Computed values

Q: What does MACE-MPA-0 (machine-learned potential) give for GdNi4Sb4Y3 (P-43m, no. 215)?
A: The polycrystalline P-wave velocity is 4.822 km/s, the transverse elastic wave velocity in the polycrystal is 2.744 km/s and the Debye temperature ΘD from the average sound velocity is 325.5 K.

Q: What does rVV10 give for ordered W0.5Mo0.5STe (P-6m2, no. 187) (P = 6 GPa) (remark: without LO-TO splitting)?
A: The highest phonon wavenumber at q = 0 (without LO–TO splitting) is 398 1/cm.

Q: What does PBE give for TeMoO6 (P4/mmm) (at 10 GPa)?
A: The calculated smallest valence-to-conduction band gap at the same k-point is 1.577 eV.

Task: estimate the PBEsol result for MnHg2Ga2 (Fmmm) (on the lattice of MnHg2Sn2).
Answer: total magnetic moment per atom 0.27 μB per atom

Q: What does PBE give for ordered Mg0.5Zn0.5O (R-3m, no. 166)?
A: The VRH shear modulus G is 101.7 GPa, the Young's modulus E in the Hill approximation is 255.4 GPa and the E − E(R3m) is -47.69 meV per atom.

Q: What does GLLB-SC give for Sn5O6 (P21/c) (+3.6% uniaxial strain along [001]) (remark: doubtful)?
A: The hole effective mass (harmonic mean over directions) is 0.821 mₑ.

Q: What does PET-OMat-S (machine-learned potential) give for WVCN (I-4m2)?
A: The frequency of the lowest Γ-point optical mode (negative values denote imaginary frequencies) is -235.0 1/cm.

Q: What does LDA give for GaIn6P7 (R3m)?
A: The calculated smallest valence-to-conduction band gap at the same k-point is 0.360 eV.

In experiments on BaO3Sn (Pm-3m), the volume is 13.87 Å³/atom (diffraction).
Q: What does PET-OMat-S (machine-learned potential) give for cubic BaO3Sn?
A: The V/N is 14.7 Å^3/atom.

Q: What does HSE06@PBE give for CdSnI4 (C2/m)?
A: The calculated smallest valence-to-conduction band gap at the same k-point is 2.773 eV.

Task: estimate the r²SCAN result for zinc-blende Si0.5Ge0.5 (P = 2 GPa).
Answer: V/N 20.8 Å^3/atom

Q: What does PBE give for ordered Mg0.75Zn0.25O (Pm-3m, no. 221)?
A: The lattice parameter along the a axis is 4.273 Å, the calculated density is 4.306 g/cm3, the mean nearest-neighbour distance is 2.136 Å, the shortest Zn nearest-neighbour distance is 2.136 Å and the maximum first-shell Zn–neighbour separation r_max is 2.136 Å.

Q: What does PET-OMAD-S (machine-learned potential) give for AlZn (R-3m, no. 166) ((0001) biaxial strain, ε = +2%) (remark: without LO-TO splitting)?
A: The highest phonon wavenumber at q = 0 (without LO–TO splitting) is 302 1/cm.

Task: estimate the PBEsol result for GeO10Zr4 (I4/mmm, no. 139) (P = 8 GPa).
Answer: lattice parameter along the a axis 3.514 Å, unit cell dimension c 24.88 Å, calculated density 6.458 g/cm3, mean nearest-neighbour distance 2.145 Å, shortest O nearest-neighbour distance 2.113 Å and maximum first-shell O–neighbour separation r_max 2.529 Å

Task: estimate the PBE result for cubic perovskite CsCdF3 (Pm-3m).
Answer: V/N 18.9 Å^3/atom

Task: estimate the Stillinger-Weber (force field) result for ordered Cd0.25Zn0.75S0.5Se0.5 (R3m, no. 160) ((11-20) biaxial strain, ε = +1.2%).
Answer: V/N 22.8 Å^3/atom

Q: What does LDA give for AsCdFZn (P-6m2, no. 187) (P = 6 GPa)?
A: The calculated VBM–CBM gap is 0.00 eV.

Task: estimate the MACE-MPA-0 (machine-learned potential) result for Co3Fe5Ni2 (Cmmm, no. 65) (remark: doubtful: it relaxed to a cell whose proportions differ from the given one's by over 8%; without LO-TO splitting).
Answer: highest phonon wavenumber at q = 0 (without LO–TO splitting) 261 1/cm

In the lab, unstrained BaO3Ti (Pm-3m) shows a band gap of 3.41 eV (thermal gap from high-temperature equilibrium conductivity (above 600 C), conductivity minimum vs PO2).
Task: estimate the r2SCANh result for cubic BaO3Ti (Pm-3m, no. 221) ((001) in-plane biaxial strain of +1.6%, no out-of-plane cell relaxation).
Answer: calculated VBM–CBM gap 2.85 eV

Q: What does r²SCAN give for ScCu2AlO4 (P-3m1)?
A: The VRH shear modulus G is 60.39 GPa, the Young's modulus E in the Hill approximation is 161.3 GPa, the C11 is 239.9 GPa, the C12 is 83.51 GPa and the C13 is 105.2 GPa.

Q: What does r²SCAN give for C2TaTi (R-3m, no. 166) ((0001) biaxial strain, ε = +0.5%)?
A: The calculated VBM–CBM gap is 0.00 eV.

Q: What does PBE give for Fe9P7Tm5 (Amm2, no. 38)?
A: The lattice parameter along the a axis is 3.732 Å, the lattice parameter b is 25.09 Å and the unit cell dimension c is 6.364 Å.

Q: What does Stillinger-Weber (force field) give for Zn2SeTe (P3m1)?
A: The V/N is 25.6 Å^3/atom.

When GaInO3 (β-Ga2O3 type, C2/m) is measured, the band gap is 3.3 eV (approximate).
Q: What does GW (G0W0 from PBE) give for GaInO3 (Cm)?
A: The calculated VBM–CBM gap is 2.79 eV.

Task: estimate the PBEsol result for B2Fe (Pnma, no. 62) (remark: without LO-TO splitting).
Answer: highest phonon wavenumber at q = 0 (without LO–TO splitting) 945 1/cm

Q: What does HSE06@PBE give for ordered Zn0.75Hg0.25S0.5Se0.5 (Cm, no. 8)?
A: The calculated smallest valence-to-conduction band gap at the same k-point is 1.622 eV.

Task: estimate the PBE result for Br2K2P2Zn3 (Ima2, no. 46) ([001]–[100] shear strain: +3%).
Answer: calculated smallest valence-to-conduction band gap at the same k-point 2.261 eV

Q: What does r²SCAN give for In2NAs (R3m) (-3% biaxial strain in the (0001) plane, other dimensions held)?
A: The calculated VBM–CBM gap is 0.00 eV.

Q: What does PET-OMat-S (machine-learned potential) give for AuLi (Pm-3m) (on the lattice of PdLi) (remark: without LO-TO splitting)?
A: The highest phonon wavenumber at q = 0 (without LO–TO splitting) is 404 1/cm.

Q: What does PET-OMAD-S (machine-learned potential) give for As2LaRh2 (P4/nmm, no. 129) ((001) biaxial strain, ε = -0.75%)?
A: The strain-induced change in total energy is 1.220 meV per atom and the mean in-plane normal stress in the tension-positive convention is -1.377 GPa.

Q: What does HSE06@PBE give for an atomically thin sheet of ordered W0.5Mo0.5Te2?
A: The calculated smallest valence-to-conduction band gap at the same k-point is 1.554 eV.

Q: What does PBEsol give for ordered Ba0.5Sr0.5HfO3 (Cmmm, no. 65)?
A: The V/N is 14.1 Å^3/atom.